DFT results

Na2LaLuO4 [I-4m2, No. 119] by MACE-MPA-0 (machine-learned potential) → volume 15 Å³/atom
Pt3PdGeSi3 [Pm, No. 6], neutral vacancy on the platinum sublattice (V_Pt) (next to 1 Ge, 2 Pd, 2 Pt and 5 Si), supercell size: 32 atoms by r2SCAN+rVV10 → density of states within about 0.4 eV of the Fermi level 0.253 states/eV per atom
Ge2CO2 [I-4m2, No. 119], free-standing 2D crystal, layer count 4 by DFT-LDA → ionization energy 7.9 eV
CdZnSSe [R3m], (11-20) surface, 6.1 Å film by PBE0@PBE → theoretical band gap 3.5 eV; vs experiment: Cd0.5Zn0.5S0.5Se0.5 (wurtzite, P63mc): band gap 2.43 eV (film, 300 K, optical transmission)
Ge3C [Cm, No. 8] by r²SCAN → lattice constant a 6.295 Å, lattice constant b 3.634 Å, lattice constant c 24.16 Å
Sc3Al2N5 [C2/m, No. 12] by r²SCAN → hole mass (harmonic mean over directions) 0.435 m_e
W2MoS3Se3 [Cm, No. 8], free-standing 2D crystal, 1L nanosheet by PBE+D3(BJ) (remark: doubtful) → ionization energy 5.3 eV
NaCl-type tin arsenide, silicon-on-arsenic substitution (Si_As), on 1 of 16 sublattice sites by DFT-LDA → density of states within about 0.4 eV of the Fermi level 0.353 states/eV per atom
(001)-oriented wolframite indium niobate surface, thickness t = 7.7 Å by r²SCAN → electron affinity 3.8 eV
KRbTa2O6 [C2/m, No. 12] by DFT-LDA (remark: doubtful: it includes the strain energy of another functional's geometry) → energy of mixing from RbTaO3 and KTaO3 in the C2/m structure -2.076 meV/atom
MoSSe [P63mc, No. 186], free-standing 2D crystal, layer count 2 by DFT-LDA (remark: doubtful) → electron affinity 3.7 eV
BiSbSeTe2 [C2/m], sheet, 2 layers by rev-vdW-DF2 → electron affinity 4.7 eV